Calculations on Ge2 N4 Si1 (space group No. 11) with DFT-PBEsol (remark: doubtful) yield a formation energy from the elements of -0.48 eV atom⁻¹.

With DFT-PBEsol, we obtain for W2Pt4NiSi5 (space group Pm) a formation energy from the elements of -0.45 eV atom⁻¹.

Calculations on Al2 Ga2 Ge1 O8 (space group No. 12) with MACE-MPA-0+D3(BJ) (machine-learned potential) yield a formation energy from the elements of -2.49 eV atom⁻¹.

With PBE+D3(BJ), we obtain for CIPSe (CuInP<sub>2</sub>Se<sub>6</sub>) (space group No. 163) a formation energy from the elements of -0.19 eV atom⁻¹.

Calculations on indium bismuthide (InBi) (space group No. 71) with DFT (r2SCAN) yield a formation energy from the elements of 0.01 eV atom⁻¹.

With DFT (LDA), we obtain for ordered In<sub>0.2</sub>Ga<sub>0.8</sub>As (space group No. 82) (remark: doubtful: it includes the strain energy of another functional's geometry) a formation energy from the elements of -0.30 eV atom⁻¹.

With DFT-PBE, we obtain for rhombohedral LaOF (space group R-3m) (remark: doubtful: it includes the strain energy of another functional's geometry) a formation energy from the elements of -3.87 eV atom⁻¹. As measured, it has a formation enthalpy of -1211 kJ/mol (powder, 298 K, oxide melt drop solution calorimetry).

With PET-OMAD-S+D3(BJ) (machine-learned potential), we obtain for Bi2Sb2S3Te3 (space group Cm) a formation energy from the elements of -0.28 eV atom⁻¹.

Calculations on Cu2Sb (space group P4/nmm) with r2SCAN+SOC (remark: doubtful: it includes the strain energy of another functional's geometry) yield a formation energy from the elements of 0.04 eV atom⁻¹. In the lab, it shows a formation enthalpy of -2.75 kcal/mol.

Calculations on Ag5 In3 (space group No. 164) with PET-OMat-S (machine-learned potential) yield a formation energy from the elements of 0.04 eV atom⁻¹.

Calculations on ordered Mg<sub>0.8</sub>Zn<sub>0.2</sub>O (space group No. 12) with MACE-MPA-0 (machine-learned potential) yield a formation energy from the elements of -2.56 eV atom⁻¹.

Calculations on Bi1 I2 Mn2 Sb1 Se4 (space group No. 8) with MACE-MPA-0 (machine-learned potential) yield a formation energy from the elements of -0.46 eV atom⁻¹.